DFT results

According to DSH, RbLaO2 (R3m, no. 160) has a calculated E_g^dir of 6.617 eV.

According to LDA, ordered Sn0.75Ge0.25Se (Pm, no. 6) has a calculated E_g^dir of 0.980 eV.

According to mBJ, ordered Sc0.875Ga0.125N (I4/mmm, no. 139) (keeping the Sc7InN8 lattice) has a calculated E_g^dir of 1.205 eV.

According to DSH, SrBaTi2N4 (P4mm, no. 99) has a calculated E_g^dir of 2.268 eV.

According to HSE06, Zn7SeTe6 (R3m, no. 160) has a calculated E_g^dir of 1.699 eV.

According to rev-vdW-DF2, NaCuC2 (P4/mmm, no. 123) (uniaxial strain ∥ [100]: -1%) has a calculated E_g^dir of 1.002 eV.

At the B3LYP level, CsAlSe3 (Cc, no. 9) ((001) biaxial strain, ε_∥ = +1.6%, ε_⊥ = 0) shows a calculated E_g^dir of 3.169 eV.

According to sX-LDA, CdLu2SiO6 (R-3, no. 148) has a calculated E_g^dir of 5.099 eV.

According to GLLB-SC, CdZnSeTe (Pmm2) (+2% biaxial strain in the (001) plane) has a calculated E_g^dir of 1.212 eV.

According to PBEsol0, rhombohedral β-CuCNS has a calculated E_g^dir of 4.372 eV. In the lab, CuCNS (rhombohedral beta-CuCNS, R3m) shows a smallest direct gap of 3.84 eV (film, UV-vis absorption).

According to HSE06, 2H delafossite silver aluminum oxide (+0.75% isotropic strain within the (11-20) plane) has a calculated E_g^dir of 3.961 eV.

According to DD-RSH-CAM, strontium peroxide (SrO2) (Cmcm, no. 63) ((001) biaxial strain, ε_∥ = +2%, ε_⊥ = 0) has a calculated E_g^dir of 7.488 eV.

At the DD-RSH-CAM level, ordered Sc0.5In0.5N (C2/m, no. 12) (uniaxial strain ∥ [001]: +2.4%) shows a calculated E_g^dir of 2.558 eV.

According to LDA, K2CaH3F (Immm, no. 71) (+0.5% isotropic strain within the (001) plane) has a calculated E_g^dir of 2.962 eV.

At the HSE06 level, Cs3LiMoWO8 (P3m1, no. 156) shows a calculated E_g^dir of 5.975 eV.

According to r2SCAN0, Sn4CdPbS2Te4 (Cm, no. 8) has a calculated E_g^dir of 1.280 eV.

According to sX-LDA, ordered MgS0.5Te0.5 (P3m1, no. 156) (uniaxial strain ∥ [0001]: -1%) has a calculated E_g^dir of 2.042 eV, an E(ε) − E(0) of 0.498 meV atom⁻¹ and an axial stress under uniaxial loading (tensile positive) of -0.572 GPa.

According to HISS+SOC, Be3Hg2Se3Te2 (Cm, no. 8) has a calculated E_g^dir of 1.561 eV and a harmonic mean of the directional hole effective masses of 0.475 m₀.

At the HSE06 level, Cs2NaAlCl6 (Fm-3m) shows a calculated E_g^dir of 5.535 eV.

At the HSE06 level, NaLiIn2Se4 (I-4, no. 82) shows a calculated E_g^dir of 2.494 eV.

According to PBEsol0+SOC, Zn7Se2Te5 (R3m) has a calculated E_g^dir of 1.805 eV.

According to HSE06, Mg2Zn2S3Te (R3m, no. 160) has a calculated E_g^dir of 1.244 eV.

According to mBJ, ordered In0.5Al0.5N (P3m1, no. 156) has a calculated E_g^dir of 1.523 eV. Experiment gives In0.5Al0.5N (alloy, wurtzite, P63mc) an optical gap of 2.56 eV (film, sputtered on sapphire, degenerate n-type 10^20-10^21 cm-3, Burstein-Moss shifted).

At the HSE06 level, ordered AlAs0.6Sb0.4 (R3m, no. 160) shows a calculated E_g^dir of 1.326 eV.

According to r2SCAN, AgBr3 (R-3m, no. 166) has a calculated E_g^dir of 0.486 eV.

According to HSE06, LaYMo2N6 (Amm2, no. 38) has a calculated E_g^dir of 1.985 eV.

According to LDA, zirconium trisulfide (ZrS3) (P2_1/m, no. 11) has a calculated E_g^dir of 0.996 eV. Experiment gives ZrS3 (P21/m) a smallest direct gap of 2.57 eV (ZrSe3 type, single crystal, E perpendicular to b, optical absorption).

According to r2SCAN+D3(BJ), AlInWO6 (P312, no. 149) (-1% isotropic strain within the (10-10) plane) has a calculated E_g^dir of 3.010 eV.

According to HSE06, Mg2AgAlSe4 (I-42m, no. 121) (+0.8% isotropic strain within the (001) plane) has a calculated E_g^dir of 2.892 eV, an E(ε) − E(0) of 0.498 meV atom⁻¹ and a mean in-plane stress (negative in compression) of 0.392 GPa.

According to HSE06, ordered Mg0.6Zn0.4Se (I-4m2, no. 119) (+3% [110] uniaxial strain, lateral dimensions fixed) has a calculated E_g^dir of 2.829 eV.

At the HSE06 level, InGa2N3 (P3m1, no. 156) shows a calculated E_g^dir of 1.668 eV.

According to LDA, Ga2Al2BP5 (R3m) has a calculated E_g^dir of 0.901 eV.